Calculated properties

At the PBEsol level, Cd₃STe₂ (P3̄m1) shows a formation energy of -0.31 eV/atom.

According to HSE06, alpha-Ge has a computed band gap of 0.30 eV.

According to PBE, InTe-II has a lattice constant a of 6.287 Å, a density of 6.480 g/cm³, a mean distance to the nearest neighbour of 3.143 Å, a shortest distance from Te to its first shell of neighbours of 3.143 Å and a longest distance from Te to its first shell of neighbours of 3.143 Å. Experimentally, it has a = 6.177 Å (298 K). Experimentally, InTe (tetragonal, I4/mcm) has a density of 6.29 g/cm³.

According to PBE, B27 TiSi ((001) in-plane biaxial strain of +2.4%) (remark: doubtful) has a density of states within about 0.2 eV of the Fermi level of 0.317 states/eV per atom.

According to EAM (force field), Mo₂Pd₃ (Cmcm) has a volume of 16.1 Å³/atom.

At the r²SCAN level, Hf3Zr3N4O6 (Cm) shows a volume of 14.0 Å³/atom.

According to PBEsol, KLaSn₂Se₆ (P4/mmm) has a volume of 28.7 Å³/atom.

According to PET-MAD-S 1.6 (machine-learned potential), CdB₄Ge (Pmmm) has a volume of 10.9 Å³/atom.

According to HSE06@PBE, Hf₂ZrGeO₈ (P2/m) (-1.5% biaxial strain parallel to (001), zero out-of-plane strain) has a computed band gap of 4.61 eV.

At the SevenNet-l3i5 (machine-learned potential) level, SrCdHf₂O₆ (Fm3̄m) (remark: without LO-TO splitting) shows a highest zone-center phonon of 864 cm-1.

According to PBE, GeSi₂O₆ (C2) ((001) in-plane biaxial strain of -0.5%) has a volume of 13.5 Å³/atom.

According to MACE-MPA-0 (machine-learned potential), Zn2Cd2O3S (P4/mmm) has a bulk modulus of 100 GPa.

According to r²SCAN, V₂NbCN₂ (Pm) has a formation energy of -0.90 eV/atom.

At the PBEsol level, ordered Sn₀.₁Si₀.₄Ge₀.₅ (Cm) shows a lattice constant a of 20.79 Å, a lattice constant b of 3.992 Å, a lattice constant c of 5.650 Å, a density of 4.371 g/cm³, a mean distance to the nearest neighbour of 2.411 Å and a β of the conventional cell of 105.7 °.

At the LDA level, Fe₂Co₃Au₃ (P4mm) (remark: doubtful: it includes the strain energy of another functional's geometry) shows a formation energy of 0.15 eV/atom.

At the PBE+U level, V₂In₄O₉ (Pbam) shows a volume of 16.1 Å³/atom.